{"compound": "MgHg4Se2Te3", "space_group": "R3m, no. 160", "method": "GAM", "atomic volume [Å³ per atom]": 36}
{"compound": "Ba2GaTaO6", "space_group": "Fm-3m, no. 225", "method": "MS1", "atomic volume [Å³ per atom]": 13}
{"compound": "MgSc2SnO6", "space_group": "R3", "system": "at 4 GPa", "method": "MACE-MPA-0 (machine-learned potential)", "atomic volume [Å³ per atom]": 12}
{"compound": "ScPtAg", "space_group": "I4mm, no. 107", "method": "GGA-PBEsol", "atomic volume [Å³ per atom]": 17}
{"compound": "Ag2Ga2SeSTe2", "space_group": "C2, no. 5", "method": "vdW-DF3-opt2", "atomic volume [Å³ per atom]": 26}
{"compound": "Pb4SnSSe4", "space_group": "R3m", "method": "DFT-LDA", "atomic volume [Å³ per atom]": 27}
{"compound": "ZrPd2Al", "space_group": "Immm", "method": "HSE03", "atomic volume [Å³ per atom]": 17}
{"compound": "K2NaIrH6", "space_group": "Fm-3m, no. 225", "system": "-1.6% biaxial strain in the (110) plane", "method": "DFT-LDA", "atomic volume [Å³ per atom]": 12}
{"compound": "Al2GeS", "space_group": "I-42d, no. 122", "system": "-0.5% biaxial strain in the (110) plane", "method": "GGA-PBEsol", "atomic volume [Å³ per atom]": 22}
{"compound": "In5SnSb3Te", "space_group": "P1, no. 1", "system": "-3.6% uniaxial strain along [010]", "method": "GAM", "atomic volume [Å³ per atom]": 39}
{"compound": "HfZrCN", "space_group": "Pmm2, no. 25", "method": "PET-OMat-S (machine-learned potential)", "atomic volume [Å³ per atom]": 12}
{"compound": "GaBrI2", "space_group": "Cm, no. 8", "method": "rVV10", "atomic volume [Å³ per atom]": 37}
{"compound": "zinc germanate", "space_group": "Pbam, no. 55", "method": "rigid-ion Morse (force field)", "atomic volume [Å³ per atom]": 10, "measured": "Zn2GeO4 (R-3): volume = 13.41 Å³/atom (diffraction)"}
{"compound": "Sc2MoSi5", "space_group": "I4mm, no. 107", "method": "r2SCAN meta-GGA", "atomic volume [Å³ per atom]": 15}
{"compound": "CsRbLi4AsP", "space_group": "Pmm2, no. 25", "method": "HSE06 hybrid DFT", "atomic volume [Å³ per atom]": 25}
{"compound": "ordered Mg0.6Zn0.4O", "space_group": "R-3m, no. 166", "system": "at 4 GPa", "method": "rigid-ion Morse (force field)", "atomic volume [Å³ per atom]": 9}